Calculated properties

crystal; space group; method; remark; volume [A^3/atom]; measured
ordered AgCl0.5Br0.5; I-42d, #122; r²SCAN; -; 28.5; -
AgAlSiTe2Se2; C2, #5; HSE06; -; 28.0; -
Y2Zn3; Cmcm, #63; r²SCAN; -; 21.4; -
Pd2CuAl; Pmmm; PET-OMAD-S (machine-learned potential); doubtful: it relaxed to a cell whose proportions differ from the given one's by over 8%; 13.4; -
diindium pentatelluride(II); -; r²SCAN+D3(BJ); -; 35.1; volume 35.19 Å³/atom (diffraction)
MgY2Rh3; P-3m1; GGA-PBEsol; -; 17.8; -
Ag6InSb; I4/mmm; GGA-PBEsol; -; 18.5; -
Fe3Pt4Ni4; Immm, #71; r²SCAN; -; 12.9; -